Crystal, Space group, System, experimental value, Method, Result
EuSrO2, P2/m, -, -, PBE, lattice constant a 6.302 Å; lattice constant b 3.623 Å; lattice constant c 8.881 Å; density 6.671 g/cm³; mean distance to the nearest neighbour 2.546 Å; β of the conventional cell 90.09 °
Co4SiGe3, R3, -, -, PBEsol, lattice constant a 6.414 Å; lattice constant c 7.793 Å; density 8.643 g/cm³; mean distance to the nearest neighbour 2.330 Å
Tm2Ni3Ge5, Ibam, -, -, PBE, lattice constant a 9.740 Å; lattice constant b 11.50 Å; lattice constant c 5.859 Å
BaSrVO4, Pna2_1, -, -, PBE+U, lattice constant a 7.345 Å; lattice constant b 10.37 Å; lattice constant c 6.000 Å
WMoSe2Te2, -, nanosheet, -, PBE, lattice constant a 3.436 Å; lattice constant b 5.929 Å; mean distance to the nearest neighbour 2.609 Å; height between the outermost atoms 3.776 Å
Ti2Co2Cd, P4/mbm, -, -, PBE, lattice constant a 7.125 Å; lattice constant c 2.882 Å
W2Ni3Si, P6_3/mmc, -, -, PBE, lattice constant a 4.746 Å; lattice constant c 7.539 Å
wurtzite cadmium selenide, -, -, "a = 4.309, c = 7.021 Å (hexagonal), density = 5.6738 g/cm³ (wurtzite, 298 K, X-ray density)", PBEsol, lattice constant a 4.311 Å; lattice constant c 7.036 Å; density 5.612 g/cm³; mean distance to the nearest neighbour 2.638 Å
SnGe7SSe7, Pm, +0.75% [001] uniaxial strain, -, rVV10, lattice constant a 4.496 Å; lattice constant b 3.959 Å; lattice constant c 22.76 Å; density 4.968 g/cm³; mean distance to the nearest neighbour 2.609 Å; shortest distance from Se to its first shell of neighbours 2.604 Å
CuGaSTe, I212121, -2.4% biaxial strain in the (010) plane, -, PBE, lattice constant a 5.571 Å; lattice constant b 5.923 Å; lattice constant c 11.15 Å; density 5.287 g/cm³; mean distance to the nearest neighbour 2.408 Å; shortest distance from Te to its first shell of neighbours 2.582 Å
ScNbB2, Pmc2_1, -, -, r2SCAN, lattice constant a 3.152 Å; lattice constant b 4.885 Å; lattice constant c 6.383 Å; density 5.389 g/cm³; mean distance to the nearest neighbour 2.137 Å
cesium hexafluorotitanate, P-3m1, -1.2% [1-100] uniaxial strain, "unstrained Cs2TiF6 (P-3m1): a = 6.213, c = 5.004 Å (295 K, diffraction), density = 4.1 g/cm³", r2SCAN, lattice constant a 6.157 Å; lattice constant c 4.974 Å; density 4.313 g/cm³; mean distance to the nearest neighbour 2.157 Å; shortest distance from F to its first shell of neighbours 1.883 Å; longest distance from F to its first shell of neighbours 1.884 Å
Ti2NbN3, C2/m, -, -, PBEsol, lattice constant a 15.65 Å; lattice constant b 3.010 Å; lattice constant c 5.244 Å; density 6.572 g/cm³; mean distance to the nearest neighbour 2.113 Å; β of the conventional cell 109.4 °
Sn2Ge7Si3, P3m1, -, -, PBE, lattice constant a 4.109 Å; lattice constant c 20.38 Å; density 4.627 g/cm³; mean distance to the nearest neighbour 2.482 Å
YFe3, R-3m, "(0001) biaxial strain, ε = -1.6%", "unstrained YFe3 (PuNi3 type, R-3m): a = 5.133, c = 24.6 Å", PBE, lattice constant a 5.008 Å; lattice constant c 24.52 Å; density 7.197 g/cm³; mean distance to the nearest neighbour 2.568 Å; shortest distance from Fe to its first shell of neighbours 2.445 Å; longest distance from Fe to its first shell of neighbours 2.544 Å
CuGeSb2S5, P3m1, "(0001) biaxial strain, ε = +0.5%", -, rev-vdW-DF2, lattice constant a 3.814 Å; lattice constant c 14.85 Å; density 4.792 g/cm³; mean distance to the nearest neighbour 2.619 Å; shortest distance from S to its first shell of neighbours 2.506 Å; longest distance from S to its first shell of neighbours 2.879 Å
BiInSb2Te6, R3m, -, -, r²SCAN+D3(BJ), lattice constant a 4.307 Å; lattice constant c 61.42 Å; density 6.729 g/cm³; mean distance to the nearest neighbour 3.019 Å
alpha-CsCl, Pm-3m, +1.5% biaxial strain in the (111) plane, "unstrained CsCl (CsCl type, Pm-3m): a = 4.11 Å (form stable below 445 C), density = 3.991 g/cm³ (286 K, X-ray density)", PBEsol, lattice constant a 4.098 Å; density 4.065 g/cm³; mean distance to the nearest neighbour 3.488 Å; shortest distance from Cs to its first shell of neighbours 3.488 Å; longest distance from Cs to its first shell of neighbours 3.569 Å; strain normal to the (111) plane -1.082 %
TiNbO4, P-4m2, -, -, PBEsol, lattice constant a 3.449 Å; lattice constant c 5.074 Å; density 5.634 g/cm³; mean distance to the nearest neighbour 1.960 Å; shortest distance from O to its first shell of neighbours 1.960 Å; longest distance from O to its first shell of neighbours 1.961 Å
Li2CuBi, Fm-3m, pressurized to 8 GPa, -, PBEsol, lattice constant a 6.156 Å; density 8.155 g/cm³; mean distance to the nearest neighbour 2.666 Å
HfZr3O8, Pmm2, -, -, PBEsol, lattice constant a 3.579 Å; lattice constant b 7.155 Å; lattice constant c 5.165 Å; density 7.285 g/cm³; mean distance to the nearest neighbour 2.070 Å
K2CdMnF6, P4/mmm, -, -, PBE+U, lattice constant a 4.378 Å; lattice constant c 8.719 Å
Dy2Y2Co9Ga5, R-3m, -, -, PBE, lattice constant a 5.201 Å; lattice constant c 34.84 Å
Hf2Si2SeS, P4mm, -, -, PBE, lattice constant a 3.560 Å; lattice constant c 8.345 Å; density 8.228 g/cm³; mean distance to the nearest neighbour 2.643 Å; shortest distance from Se to its first shell of neighbours 2.736 Å; longest distance from Se to its first shell of neighbours 2.736 Å
Mg3Zn2O5, R-3m, -3% [1-100] uniaxial strain, -, PBEsol, lattice constant a 2.937 Å; lattice constant c 36.87 Å; density 5.035 g/cm³; mean distance to the nearest neighbour 2.070 Å; shortest distance from O to its first shell of neighbours 2.061 Å; longest distance from O to its first shell of neighbours 2.151 Å
MAX-phase Mo2GaC, -, "(0001) biaxial strain, ε = -1.2%", "unstrained Mo2GaC (MAX phase, P63/mmc): a = 3.01, c = 13.18 Å; unstrained Mo2GaC (P63/mmc): density = 8.79 g/cm³ (theoretical density from lattice parameters)", r2SCAN, lattice constant a 3.024 Å; lattice constant c 13.26 Å; density 8.653 g/cm³; mean distance to the nearest neighbour 2.273 Å; shortest distance from Mo to its first shell of neighbours 2.113 Å; longest distance from Mo to its first shell of neighbours 2.113 Å
SnPb4Ge5, I-4, -, -, r2SCAN, lattice constant a 9.955 Å; lattice constant c 6.308 Å; density 6.963 g/cm³; mean distance to the nearest neighbour 2.704 Å
diamond cubic Si, Fd-3m, -, "a = 5.43 Å (diamond cubic, 5 K, literature lattice parameter and thermal expansion data), density = 2.33 g/cm³ (diamond type)", PBE, lattice constant a 5.468 Å; density 2.282 g/cm³; mean distance to the nearest neighbour 2.368 Å; shortest distance from Si to another atom 2.368 Å
dicobalt boride, I4/mcm, "(001) biaxial strain, ε = +1.5%", "unstrained Co2B (I4/mcm): density = 8.1 g/cm³; unstrained Co2B (tetragonal, I4/mcm): a = 5.015, c = 4.22 Å", PBE, lattice constant a 5.023 Å; lattice constant c 4.184 Å; density 8.096 g/cm³; mean distance to the nearest neighbour 2.127 Å; shortest distance from B to its first shell of neighbours 2.092 Å; longest distance from B to its first shell of neighbours 2.145 Å
GdPdIn4, P2_1/m, -, -, PBE+U, lattice constant a 4.526 Å; lattice constant b 7.524 Å; lattice constant c 8.683 Å; β of the conventional cell 104.7 °
MnNiBAs, Pm, pressurized to 6 GPa, -, PBEsol, lattice constant a 5.324 Å; lattice constant b 2.958 Å; lattice constant c 5.780 Å; density 7.675 g/cm³; mean distance to the nearest neighbour 2.117 Å; mean distance from the Mn site to its first shell of neighbours 2.091 Å
TiTaAl4, Amm2, -2% uniaxial strain along [010], -, PBEsol, lattice constant a 3.997 Å; lattice constant b 3.820 Å; lattice constant c 12.20 Å; density 6.004 g/cm³; mean distance to the nearest neighbour 2.697 Å; shortest distance from Ta to its first shell of neighbours 2.709 Å